Calculations on a neutral Pt vacancy (site 4 of 5) in WPt14Pd (space group P4/mmm) (32-atom cell) with GGA-PBEsol yield a N(E) within ~0.4 eV of EF of 1.151 states/eV per atom. Calculations on Pb4SnSe4Te (space group Cm) with HSE yield a calculated largest eigenvalue gap in the neighborhood of the Fermi level of 0.667 eV and a calculated energy gap between occupied and unoccupied states of 0.667 eV. In the lab, Pb4SnSe4Te (alloy, Fm-3m) shows a band gap of 0.14 eV (300 K, handbook value). With HSE, we obtain for orthorhombic SrPdNiGa₅(010) surface (space group Imm2) (17.8 Å thick layer) a calculated Eg of 0.00 eV. Calculations on monoclinic TlHfS₂F(010) surface (space group P2₁/m) (5.5 Å thick layer) with r²SCAN yield an electron affinity of 4.26 eV. Calculations on a neutral Bi vacancy (7-fold site) in MnBi2Te4 (space group P-1) (28-atom cell, from the pure elements) with r2SCAN+rVV10 (remark: not the ground state; doubtful: it includes the strain energy of another functional's geometry) yield a ΔEf of 1.92 eV. With HSE, we obtain for a (100)-cut slab of Ca₂Ir₂In (thickness ≈ 10 Å, indices referred to the ordered cell, Y substituted for the outermost Ca) a N(E) within ~0.2 eV of EF of 0.351 states/eV per atom. Calculations on triclinic HfTiS₄ (space group P1̄) with HSE06+D3 yield a cell length a of 3.508 Å, a cell length b of 6.073 Å, a unit cell dimension c of 6.874 Å, a theoretical density of 4.667 g/cc, a mean distance to the closest neighbouring atom of 2.442 Å and a mean Hf–neighbor distance (6 nearest neighbors) of 2.512 Å. Calculations on monoclinic TaNb₃As₂P₂(010) surface (space group Cm) (6.8 Å thick layer) with r²SCAN yield a WF of 4.78 eV. Calculations on orthorhombic Mn₂Co₃Al (space group Cmmm) with r2SCAN+rVV10 yield a N(E) within ~0.2 eV of EF of 0.410 states/eV per atom, a spin polarization P close to the Fermi level of 63.61 % and a largest local spin magnetic moment μ_spin of 2.981 μB. With GW (G0W0@r2SCAN), we obtain for cubic CsBH₄(001) surface (space group F4̄3m) (10.8 Å thick layer) (remark: doubtful) a calculated Eg of 8.91 eV. With MACE-MPA-0 (machine-learned potential), we obtain for hexagonal RuCo₄Cu₉ (space group P6̄m2) an E_form of 0.15 eV per atom. With r²SCAN, we obtain for BeAg2SnS4 (space group I-4) a V/N of 21.2 Å^3/atom.